Relaxed structures from a DFT study of interstitial H in PbSe (Fm-3m)

They can include metastable forms and reference structures, such as a clean host or a free molecule. Learned potentials proposed many of the starting structures, and made any amorphous part.

A periodic cell (HPb64Se64, charge -1), relaxed in r2SCAN+rVV10:
129
Lattice="-12.2813 0 12.2813 0 12.2813 12.2813 -12.2813 12.2813 0" pbc="T T T"
Pb -0.029 0.027 0.002
Pb -3.254 3.246 0.179
Pb -5.958 5.971 0.177
H -4.552 4.641 1.469
Pb -3.233 5.985 2.901
Pb -6.055 3.143 2.982
Se -9.229 9.217 3.071
Se -12.275 12.253 3.069
Pb -9.216 12.273 3.064
Se -2.951 2.936 3.207
Se -6.284 6.247 3.208
Se -6.127 3.072 6.091
Se -3.091 6.115 6.075
Pb -0.025 6.13 6.112
Se -12.284 9.204 6.137
Pb -9.214 9.2 6.141
Pb -3.079 9.179 6.111
Pb -12.286 12.272 6.139
Se -9.216 12.274 6.141
Pb -6.139 12.272 6.141
Se -9.231 6.133 6.156
Pb -6.145 6.137 6.195
Se -6.145 9.216 6.153
Se -15.355 12.253 6.15
Pb -15.341 15.337 6.186
Se -12.264 15.345 6.161
Pb -12.319 3.074 9.245
Se -9.228 3.057 9.199
Se -12.258 6.138 9.183
Pb -9.203 6.127 9.215
Se -6.134 6.126 9.248
Pb -3.061 6.147 9.184
Se -15.352 9.229 9.187
Pb -12.283 9.205 9.21
Se -9.212 9.205 9.209
Pb -6.132 9.196 9.215
Se -3.067 9.22 9.195
Se -18.427 12.263 9.208
Pb -15.358 12.281 9.208
Se -12.281 12.278 9.207
Pb -9.212 12.273 9.213
Se -6.143 12.253 9.199
Pb -3.077 12.311 9.236
Pb -18.435 15.333 9.212
Se -9.236 15.344 9.191
Se -15.367 15.357 9.243
Pb -12.286 15.356 9.213
Se -12.269 18.423 9.194
Pb -9.179 18.411 9.239
Pb -12.283 21.487 9.209
Se -15.179 6.301 12.104
Se -6.286 15.211 12.154
Se -15.315 18.444 12.238
Se -12.325 3.086 12.304
Pb -9.238 3.057 12.274
Pb -12.219 6.142 12.27
Se -9.157 6.129 12.283
Se -18.408 9.165 12.294
Se -12.265 9.228 12.277
Pb -9.209 9.199 12.287
Se -6.14 9.165 12.283
Pb -3.063 9.23 12.267
Pb -15.346 9.264 12.268
Pb -18.429 12.25 12.28
Pb -6.145 12.226 12.274
Se -21.5 12.265 12.279
Se -15.352 12.326 12.278
Pb -12.284 12.281 12.283
Se -9.226 12.255 12.28
Se -3.086 12.323 12.292
Se -18.442 15.322 12.262
Pb -9.263 15.341 12.269
Pb -15.363 15.37 12.283
Se -12.322 15.354 12.292
Pb -18.39 18.391 12.307
Pb -12.253 18.427 12.271
Se -9.156 18.397 12.297
Se -12.273 21.5 12.273
Pb -9.185 21.457 12.286
Se -12.338 6.114 15.327
Se -15.37 9.164 15.331
Pb -12.314 9.174 15.341
Pb -9.204 12.288 15.346
Se -6.14 12.32 15.345
Se -21.459 15.347 15.342
Pb -18.421 15.354 15.345
Se -9.167 15.354 15.335
Pb -15.379 18.397 15.319
Se -12.326 18.407 15.34
Se -15.359 21.449 15.342
Pb -12.291 21.477 15.339
Pb -9.241 6.135 15.355
Pb -18.434 9.238 15.357
Se -9.223 9.209 15.356
Se -18.429 12.307 15.353
Pb -15.354 12.255 15.354
Se -12.284 12.265 15.353
Pb -24.529 15.334 15.359
Se -15.34 15.326 15.363
Pb -12.288 15.335 15.361
Se -18.459 18.435 15.381
Pb -9.266 18.42 15.354
Pb -18.436 21.481 15.36
Pb -15.349 24.511 15.352
Se -12.288 9.2 18.414
Se -15.353 12.265 18.424
Pb -12.287 12.274 18.421
Se -9.213 12.276 18.42
Pb -6.14 12.285 18.411
Se -18.416 15.346 18.382
Pb -15.347 15.338 18.444
Se -12.274 15.339 18.434
Pb -9.196 15.348 18.404
Pb -21.492 15.351 18.419
Se -21.503 18.417 18.429
Se -15.357 18.409 18.36
Pb -12.286 18.408 18.413
Pb -21.496 21.48 18.422
Se -18.43 21.489 18.427
Pb -15.361 21.48 18.413
Pb -18.426 18.415 18.454
Pb -15.342 18.426 21.428
Se -12.286 12.282 21.493
Pb -18.433 15.336 21.454
Se -15.379 15.369 21.528
Se -18.401 18.394 21.539
Se -21.49 21.481 21.494
Pb -18.416 21.45 21.522
Pb -21.494 24.554 21.495

A periodic cell (HPb64Se64, charge -1), relaxed in r2SCAN+rVV10:
129
Lattice="-12.2813 0 12.2813 0 12.2813 12.2813 -12.2813 12.2813 0" pbc="T T T"
Se -3.047 3.104 3.035
Pb -3.086 0.02 3.068
Pb -6.13 3.065 3.081
Se -6.154 6.124 3.058
Se -9.234 9.209 3.058
Pb -6.153 9.178 3.058
Se -12.327 12.3 3.076
Pb -9.265 12.28 3.05
Pb -6.142 0.021 6.126
Pb -3.111 3.06 6.102
Se -3.086 6.111 6.124
Pb -0.017 6.138 6.12
Se -9.232 6.163 6.131
Pb -6.164 6.162 6.137
Se -12.285 9.209 6.129
Pb -9.203 9.241 6.129
Pb -3.077 9.162 6.135
Se -6.137 9.269 6.117
Pb -12.283 12.279 6.141
Se -9.168 12.308 6.106
Se -12.337 15.353 6.119
Pb -9.289 15.357 6.131
Se -6.178 3.104 6.165
Se -15.337 12.272 6.155
Se -9.238 3.088 9.206
Pb -6.17 3.087 9.204
Se -12.301 6.146 9.192
Pb -3.093 6.138 9.194
Pb -9.23 6.15 9.199
Se -6.162 6.164 9.201
Se -15.363 9.209 9.208
Pb -12.296 9.219 9.196
Se -9.224 9.227 9.196
Pb -6.149 9.245 9.179
Se -3.086 9.197 9.215
Pb -0.016 9.213 9.195
Se -18.416 12.302 9.166
Pb -15.351 12.279 9.208
Se -12.276 12.284 9.216
Pb -9.192 12.292 9.17
Se -6.126 12.309 9.156
Pb -12.306 15.349 9.186
Se -15.376 15.352 9.155
Se -9.249 15.362 9.215
Se -12.297 18.431 9.195
Pb -9.228 18.427 9.198
Pb -3.068 12.273 9.253
Pb -6.162 15.36 9.253
Pb -18.442 12.281 12.226
Pb -15.362 15.357 12.206
Se -12.278 15.361 12.244
Se -12.287 3.088 12.255
Pb -9.206 3.077 12.285
Se -15.361 6.163 12.26
Pb -12.293 6.15 12.263
Se -9.222 6.15 12.27
Se -18.434 9.208 12.258
Pb -15.363 9.241 12.289
Se -12.296 9.227 12.269
Pb -9.224 9.221 12.267
Se -6.157 9.218 12.265
Pb -3.086 9.218 12.271
Se -21.523 12.294 12.251
Se -15.386 12.308 12.325
Pb -12.32 12.292 12.299
Se -9.236 12.288 12.256
Pb -6.162 12.285 12.256
Se -3.095 12.299 12.319
Se -18.423 15.351 12.326
Pb -9.224 15.352 12.268
Se -6.153 15.359 12.323
Pb -18.431 18.409 12.287
Pb -12.295 18.427 12.265
Se -9.225 18.434 12.267
Se -15.366 18.45 12.253
Se -12.294 21.504 12.265
Se -18.557 12.186 15.215
Se -15.215 15.498 15.181
Pb -12.289 3.086 15.324
Pb -15.355 6.159 15.328
Se -12.292 6.163 15.33
Pb -12.312 9.244 15.343
Se -9.227 9.218 15.334
Pb -6.157 9.216 15.335
Pb -9.235 12.285 15.329
Se -6.171 12.274 15.322
Pb -12.24 15.359 15.331
Se -9.171 15.36 15.34
Pb -21.486 18.409 15.343
Se -18.427 18.393 15.347
Pb -9.217 18.424 15.349
Pb -15.35 18.472 15.333
Se -12.281 18.452 15.336
Se -15.363 21.543 15.341
Pb -12.296 21.502 15.345
Se -15.374 9.269 15.355
Se -12.337 12.308 15.366
Pb -18.324 15.267 15.449
Se -21.448 15.352 15.351
Pb -15.503 12.416 15.48
H -16.851 13.837 16.929
Pb -15.58 15.153 18.193
Pb -18.287 12.422 18.265
Se -12.277 9.198 18.406
Pb -9.221 9.218 18.405
Pb -12.237 12.274 18.425
Se -9.173 12.299 18.397
Se -12.331 15.336 18.386
Pb -9.267 15.367 18.413
Se -21.52 18.45 18.407
Se -15.381 18.401 18.391
Pb -12.327 18.394 18.405
Pb -18.44 18.473 18.424
Se -18.433 21.544 18.409
Pb -15.36 21.47 18.414
Se -15.207 12.141 18.564
Se -18.596 15.501 18.56
Se -15.389 15.335 21.443
Pb -12.332 15.353 21.442
Pb -15.369 18.394 21.446
Se -12.266 12.29 21.506
Pb -9.217 12.299 21.478
Se -18.437 18.453 21.494
Se -21.508 21.504 21.48
Pb -18.429 21.503 21.477
Pb -15.361 15.367 24.508
Pb -21.504 21.497 24.55
Pb -12.295 12.298 24.556
Pb -18.425 18.423 24.557

A periodic cell (HPb64Se64, charge -1), relaxed in r2SCAN+rVV10:
129
Lattice="-12.2813 0 12.2813 0 12.2813 12.2813 -12.2813 12.2813 0" pbc="T T T"
Se -12.261 12.311 3.034
Pb -3.049 0.012 3.06
Se -3.094 3.079 3.108
Pb -3.073 6.147 3.085
Se -6.14 6.15 3.071
Pb -12.281 9.241 3.072
Se -9.21 9.204 3.082
Pb -9.201 12.287 3.111
Pb -12.29 15.369 3.144
Se -6.104 3.079 6.118
Pb -6.127 6.146 6.139
Se -9.197 6.174 6.125
Pb -9.202 9.224 6.141
Se -6.126 9.221 6.141
Se -15.351 12.283 6.142
Pb -6.153 0.012 6.163
Pb -12.263 6.116 6.186
Se -3.057 6.15 6.154
Pb -15.339 9.213 6.154
Se -12.269 9.215 6.154
Pb -12.278 12.284 6.152
Se -9.21 12.305 6.181
Pb -15.333 15.353 6.158
Se -12.262 15.358 6.206
Se -9.021 3.233 9.034
Pb -15.309 6.117 9.231
Se -12.254 6.125 9.241
Pb -9.189 6.193 9.199
Se -6.111 6.172 9.212
Pb -18.422 9.241 9.212
Se -15.34 9.216 9.223
Pb -12.268 9.193 9.226
Pb -6.129 9.224 9.214
Se -3.066 9.207 9.225
Se -9.194 9.271 9.21
Se -18.459 12.31 9.232
Pb -15.342 12.285 9.215
Se -12.288 12.283 9.206
Pb -9.204 12.307 9.212
Se -6.169 12.303 9.224
Pb -3.102 12.289 9.213
Pb -12.244 15.347 9.248
Pb -18.35 15.369 9.203
Se -15.289 15.36 9.226
Se -9.166 15.395 9.182
Pb -15.332 18.427 9.232
Se -12.265 18.407 9.23
Pb -12.272 21.458 9.221
Pb -9.301 0.116 9.307
Pb -12.081 2.91 9.412
H -10.738 1.648 10.756
Pb -9.426 2.894 12.066
Pb -12.186 0.117 12.192
Se -9.229 6.128 12.264
Pb -6.178 6.114 12.273
Se -15.369 6.173 12.297
Pb -12.294 6.194 12.305
Se -18.412 9.205 12.284
Pb -15.353 9.224 12.292
Pb -9.214 9.19 12.279
Se -6.138 9.216 12.285
Pb -3.062 9.24 12.293
Se -12.284 9.272 12.299
Pb -18.383 12.288 12.293
Se -15.312 12.304 12.282
Pb -12.28 12.307 12.291
Se -9.192 12.289 12.301
Pb -6.143 12.285 12.289
Se -3.02 12.31 12.276
Se -18.466 15.343 12.26
Pb -15.388 15.368 12.296
Se -12.312 15.395 12.326
Pb -9.239 15.351 12.255
Se -6.19 15.359 12.278
Pb -3.135 15.368 12.298
Se -15.361 18.443 12.301
Pb -12.295 18.436 12.305
Se -9.216 18.407 12.277
Pb -9.211 21.456 12.284
Se -12.274 21.563 12.288
Se -21.374 12.179 12.401
Se -12.461 3.234 12.472
Pb -9.22 6.114 15.316
Se -12.268 12.303 15.325
Se -21.515 15.342 15.307
Pb -18.456 15.356 15.319
Se -9.216 15.358 15.303
Pb -6.153 15.354 15.341
Se -18.427 18.423 15.348
Pb -9.22 18.425 15.343
Se -12.281 6.171 15.383
Pb -18.421 9.215 15.354
Se -15.351 9.221 15.367
Pb -12.279 9.224 15.365
Se -9.208 9.215 15.355
Pb -6.142 9.213 15.351
Se -18.401 12.291 15.373
Pb -15.348 12.298 15.359
Pb -9.204 12.285 15.351
Se -6.128 12.283 15.364
Se -15.363 15.364 15.374
Pb -12.29 15.369 15.391
Pb -15.355 18.424 15.366
Se -12.286 18.445 15.374
Se -15.349 21.503 15.364
Pb -15.341 9.215 18.433
Se -12.267 9.206 18.427
Pb -9.2 9.24 18.432
Pb -18.415 12.298 18.426
Se -15.36 12.29 18.415
Pb -12.281 12.289 18.392
Pb -21.477 15.369 18.386
Se -18.399 15.364 18.412
Pb -9.195 15.369 18.359
Pb -24.542 18.426 18.443
Se -21.473 18.444 18.413
Pb -18.408 18.425 18.42
Se -15.335 18.425 18.44
Se -18.409 21.504 18.425
Se -9.217 12.31 18.473
Se -12.246 15.344 18.484
Pb -15.314 15.356 18.46
Se -12.39 12.179 21.385
Se -15.291 15.344 21.528
Pb -18.383 15.369 21.485
Pb -21.47 18.436 21.48
Se -18.402 18.445 21.487
Se -21.486 21.563 21.502
Pb -18.432 18.426 24.554

A periodic cell (HPb27Se27, charge +1), relaxed in HSE06 with forces of up to 0.20 eV/Å left:
55
Lattice="9.2109 0 -9.2109 0 9.2109 -9.2109 9.2109 9.2109 0" pbc="T T T"
H 13.292 12.267 -16.414
Pb 9.212 6.177 -15.367
Se 9.209 9.221 -15.372
Se 12.255 12.278 -15.334
Se 15.351 15.338 -15.336
Pb 15.352 18.393 -15.338
Se 9.202 6.127 -12.306
Pb 12.283 6.182 -12.293
Se 6.128 9.221 -12.27
Pb 9.2 9.2 -12.293
Se 12.272 9.223 -12.302
Pb 15.353 9.188 -12.255
Se 9.216 12.279 -12.313
Pb 18.397 12.279 -12.288
Se 12.271 15.336 -12.305
Pb 12.275 18.379 -12.3
Pb 6.146 6.164 -12.248
Pb 6.179 12.284 -12.227
Se 15.344 12.28 -12.246
Pb 12.313 12.282 -12.116
Pb 9.122 12.279 -9.271
Se 9.152 3.066 -9.232
Se 6.095 6.133 -9.197
Se 12.238 6.124 -9.239
Pb 15.318 6.138 -9.188
Pb 9.166 6.161 -9.229
Se 3.026 9.223 -9.239
Pb 6.099 9.213 -9.19
Se 9.173 9.22 -9.228
Pb 12.242 9.175 -9.23
Se 15.306 9.215 -9.198
Se 12.237 12.279 -9.214
Pb 15.324 12.28 -9.206
Se 9.171 15.337 -9.229
Pb 12.245 15.383 -9.227
Se 6.044 12.279 -9.144
Pb 9.028 3.068 -6.2
Se 3.067 6.127 -6.167
Se 9.207 6.126 -6.16
Pb 3.066 9.133 -6.156
Pb 9.204 9.171 -6.158
Se 12.279 9.219 -6.165
Se 9.261 12.279 -6.168
Pb 12.285 12.28 -6.168
Se 6.118 3.071 -6.122
Pb 6.149 6.174 -6.12
Pb 12.284 6.217 -6.149
Se 6.142 9.224 -6.124
Pb 6.396 12.284 -6.018
Se 3.069 3.067 -3.146
Se 6.129 6.13 -3.061
Pb 9.208 6.149 -3.074
Se 9.202 9.219 -3.093
Pb 2.919 3.068 -0.285
Pb 9.159 9.182 -0.024

A periodic cell (HPb27Se27, net moment 1 μB), relaxed in HSE06 with forces of up to 0.16 eV/Å left:
55
Lattice="9.2109 0 -9.2109 0 9.2109 -9.2109 9.2109 9.2109 0" pbc="T T T"
H 13.308 12.276 -16.411
Pb 9.204 6.163 -15.369
Se 9.205 9.201 -15.377
Pb 6.146 9.199 -15.329
Se 12.234 12.278 -15.333
Se 15.346 15.356 -15.333
Se 9.205 6.146 -12.305
Pb 6.15 6.162 -12.251
Pb 12.281 6.168 -12.292
Se 6.131 9.203 -12.268
Pb 9.208 9.212 -12.291
Se 12.274 9.202 -12.303
Se 9.217 12.278 -12.318
Se 12.277 15.356 -12.304
Pb 12.283 18.397 -12.295
Pb 15.358 9.194 -12.248
Pb 6.191 12.282 -12.21
Se 15.349 12.281 -12.24
Pb 12.332 12.281 -12.147
Pb 9.112 12.279 -9.284
Se 9.142 3.065 -9.235
Se 6.092 6.147 -9.196
Se 12.235 6.138 -9.236
Pb 15.312 6.129 -9.185
Pb 9.162 6.152 -9.233
Se 3.021 9.204 -9.235
Pb 6.101 9.223 -9.186
Se 9.167 9.2 -9.231
Pb 12.243 9.192 -9.232
Se 15.303 9.2 -9.196
Pb 18.371 9.19 -9.234
Se 6.045 12.28 -9.152
Se 12.23 12.275 -9.214
Pb 15.31 12.279 -9.187
Se 9.167 15.357 -9.231
Pb 12.238 15.363 -9.232
Pb 9.05 3.067 -6.216
Se 3.063 6.145 -6.166
Se 9.206 6.145 -6.162
Pb 12.278 6.205 -6.151
Pb 9.206 9.183 -6.155
Se 12.273 9.201 -6.167
Se 9.261 12.278 -6.174
Pb 12.298 12.279 -6.176
Se 6.117 3.071 -6.117
Pb 6.148 6.155 -6.117
Pb 3.067 9.144 -6.147
Se 6.136 9.209 -6.123
Pb 6.393 12.286 -6
Se 3.079 3.069 -3.145
Se 6.13 6.146 -3.054
Pb 9.206 6.136 -3.08
Se 9.202 9.201 -3.095
Pb 9.207 12.28 -3.085
Pb 2.901 3.067 -0.283

A periodic cell (HPb27Se27, charge -1), relaxed in HSE06:
55
Lattice="9.2109 0 -9.2109 0 9.2109 -9.2109 9.2109 9.2109 0" pbc="T T T"
Se 15.523 15.502 -15.524
Se 12.19 12.117 -15.44
Se 9.231 9.224 -15.35
Pb 15.279 12.388 -15.28
Pb 12.472 15.143 -15.161
H 13.821 14.016 -13.814
Pb 15.164 15.144 -12.469
Pb 12.352 12.388 -12.35
Se 9.157 6.129 -12.288
Se 6.11 9.157 -12.312
Pb 9.188 9.192 -12.289
Se 12.268 9.295 -12.269
Pb 6.153 12.236 -12.269
Se 9.248 12.272 -12.282
Pb 12.25 6.156 -12.249
Se 15.444 12.117 -12.195
Se 12.105 15.503 -12.115
Se 6.135 6.13 -9.264
Pb 6.148 3.075 -9.193
Se 9.213 3.076 -9.211
Pb 3.077 6.149 -9.157
Pb 9.213 6.145 -9.21
Se 12.287 6.133 -9.162
Se 3.074 9.226 -9.192
Pb 6.135 9.192 -9.234
Se 9.212 9.225 -9.211
Pb 12.287 9.193 -9.193
Se 15.35 9.224 -9.232
Se 6.141 12.273 -9.177
Pb 9.213 12.294 -9.209
Se 12.283 12.275 -9.248
Se 9.212 15.361 -9.212
Pb 9.21 18.409 -9.213
Pb 6.152 0.04 -6.155
Pb 6.172 6.155 -6.174
Se 6.154 9.295 -6.155
Pb 12.269 12.232 -6.152
Se 6.113 3.113 -6.116
Pb 9.193 3.075 -6.141
Pb 0.056 6.147 -6.135
Se 3.114 6.093 -6.101
Se 9.263 6.132 -6.136
Pb 3.088 9.147 -6.125
Pb 9.229 9.192 -6.135
Se 12.312 9.155 -6.112
Se 9.174 12.274 -6.14
Pb 3.056 0.04 -3.059
Pb 0.019 3.075 -3.064
Se 3.097 3.114 -3.099
Se 6.096 6.097 -3.114
Pb 9.153 6.147 -3.075
Pb 6.118 9.147 -3.092
Se 9.191 9.224 -3.072
Pb 6.137 6.149 -0.057
Pb 3.07 3.075 -0.015

A periodic cell (HPb27Se27, charge +1), relaxed in DD-RSH-CAM with forces of up to 0.17 eV/Å left:
55
Lattice="9.2109 0 -9.2109 0 9.2109 -9.2109 9.2109 9.2109 0" pbc="T T T"
H 13.292 12.268 -16.416
Pb 9.213 6.175 -15.367
Se 9.209 9.222 -15.372
Se 12.256 12.278 -15.334
Se 15.352 15.339 -15.335
Pb 15.351 18.395 -15.338
Se 9.203 6.126 -12.306
Pb 12.283 6.179 -12.294
Se 6.128 9.222 -12.269
Pb 9.2 9.201 -12.294
Se 12.272 9.224 -12.303
Pb 15.352 9.19 -12.256
Se 9.216 12.279 -12.313
Pb 18.399 12.279 -12.29
Se 12.272 15.335 -12.305
Pb 12.275 18.381 -12.301
Pb 6.146 6.163 -12.248
Pb 6.178 12.283 -12.226
Se 15.343 12.28 -12.244
Pb 12.312 12.282 -12.128
Pb 9.121 12.279 -9.27
Se 9.149 3.066 -9.231
Se 6.094 6.133 -9.195
Se 12.238 6.124 -9.239
Pb 15.317 6.138 -9.187
Pb 9.166 6.16 -9.228
Se 3.026 9.223 -9.239
Pb 6.098 9.212 -9.19
Se 9.172 9.221 -9.229
Pb 12.241 9.177 -9.23
Se 15.306 9.215 -9.197
Se 12.234 12.279 -9.215
Pb 15.322 12.28 -9.204
Se 9.171 15.336 -9.229
Pb 12.245 15.381 -9.227
Se 6.04 12.279 -9.14
Pb 9.041 3.068 -6.199
Se 3.068 6.128 -6.167
Se 9.208 6.125 -6.16
Pb 12.285 6.209 -6.15
Pb 3.067 9.141 -6.157
Pb 9.205 9.173 -6.159
Se 12.279 9.218 -6.166
Se 9.262 12.279 -6.171
Pb 12.285 12.28 -6.169
Se 6.119 3.071 -6.119
Pb 6.148 6.172 -6.12
Se 6.142 9.224 -6.123
Pb 6.387 12.284 -6.018
Se 3.072 3.067 -3.147
Se 6.129 6.128 -3.06
Pb 9.208 6.148 -3.075
Se 9.203 9.22 -3.093
Pb 2.919 3.068 -0.275
Pb 9.159 9.183 -0.024

A periodic cell (HPb27Se27, net moment 1 μB), relaxed in DD-RSH-CAM with forces of up to 0.14 eV/Å left:
55
Lattice="9.2109 0 -9.2109 0 9.2109 -9.2109 9.2109 9.2109 0" pbc="T T T"
H 13.309 12.276 -16.413
Pb 9.205 6.162 -15.369
Se 9.206 9.203 -15.377
Pb 6.145 9.2 -15.328
Se 12.235 12.278 -15.334
Se 15.346 15.355 -15.332
Se 9.206 6.144 -12.306
Pb 6.15 6.161 -12.251
Pb 12.281 6.167 -12.293
Se 6.132 9.205 -12.267
Pb 9.209 9.211 -12.292
Se 12.274 9.204 -12.303
Se 9.218 12.278 -12.319
Se 12.278 15.355 -12.305
Pb 12.283 18.398 -12.296
Pb 15.358 9.194 -12.248
Pb 6.189 12.282 -12.21
Pb 12.329 12.281 -12.156
Se 15.349 12.281 -12.238
Pb 9.112 12.279 -9.282
Se 9.14 3.065 -9.235
Se 6.091 6.146 -9.195
Se 12.234 6.137 -9.236
Pb 15.311 6.13 -9.185
Pb 9.162 6.152 -9.233
Se 3.02 9.205 -9.236
Pb 6.1 9.221 -9.185
Se 9.166 9.202 -9.231
Pb 12.242 9.192 -9.232
Se 15.302 9.201 -9.195
Pb 18.371 9.19 -9.234
Se 12.226 12.275 -9.215
Pb 15.308 12.279 -9.185
Se 9.166 15.355 -9.231
Pb 12.238 15.363 -9.232
Se 6.041 12.28 -9.148
Pb 9.06 3.067 -6.213
Se 3.063 6.144 -6.166
Se 9.207 6.143 -6.162
Pb 12.278 6.199 -6.152
Pb 9.207 9.184 -6.156
Se 12.274 9.202 -6.168
Se 9.262 12.278 -6.177
Pb 12.298 12.279 -6.176
Se 6.118 3.072 -6.114
Pb 6.147 6.155 -6.117
Pb 3.068 9.15 -6.148
Se 6.137 9.21 -6.122
Pb 6.384 12.286 -6.002
Se 3.081 3.069 -3.146
Se 6.131 6.145 -3.053
Pb 9.206 6.137 -3.08
Se 9.203 9.203 -3.096
Pb 9.208 12.28 -3.087
Pb 2.903 3.066 -0.273

A periodic cell (HPb27Se27, charge -1), relaxed in DD-RSH-CAM:
55
Lattice="9.2109 0 -9.2109 0 9.2109 -9.2109 9.2109 9.2109 0" pbc="T T T"
Se 15.52 15.502 -15.52
Se 12.19 12.115 -15.44
Se 9.232 9.224 -15.35
Pb 15.278 12.389 -15.28
Pb 12.466 15.148 -15.167
H 13.821 14.014 -13.814
Pb 15.17 15.148 -12.463
Pb 12.353 12.389 -12.351
Se 9.155 6.129 -12.287
Se 6.11 9.155 -12.312
Pb 9.188 9.192 -12.289
Se 12.267 9.297 -12.268
Pb 6.154 12.236 -12.268
Se 9.248 12.272 -12.282
Pb 12.25 6.158 -12.248
Se 15.443 12.115 -12.195
Se 12.108 15.502 -12.118
Se 6.136 6.13 -9.266
Pb 6.147 3.074 -9.194
Se 9.213 3.075 -9.211
Pb 3.077 6.149 -9.157
Pb 9.213 6.145 -9.21
Se 12.286 6.133 -9.159
Se 3.074 9.226 -9.192
Pb 6.134 9.193 -9.234
Se 9.212 9.226 -9.211
Pb 12.287 9.193 -9.193
Se 15.35 9.225 -9.232
Se 6.142 12.272 -9.177
Pb 9.213 12.294 -9.209
Se 12.283 12.275 -9.248
Se 9.212 15.36 -9.211
Pb 9.21 18.41 -9.213
Pb 6.153 0.04 -6.156
Pb 6.173 6.156 -6.174
Se 6.155 9.297 -6.155
Pb 12.268 12.232 -6.154
Se 6.112 3.113 -6.116
Pb 9.194 3.075 -6.141
Pb 0.056 6.147 -6.135
Se 3.114 6.092 -6.101
Se 9.265 6.132 -6.136
Pb 3.088 9.147 -6.124
Pb 9.229 9.193 -6.135
Se 12.312 9.153 -6.112
Se 9.174 12.273 -6.14
Pb 3.056 0.041 -3.058
Pb 0.019 3.075 -3.064
Se 3.098 3.114 -3.099
Se 6.096 6.097 -3.114
Pb 9.153 6.147 -3.076
Pb 6.118 9.146 -3.092
Se 9.191 9.224 -3.072
Pb 6.137 6.148 -0.057
Pb 3.07 3.075 -0.015
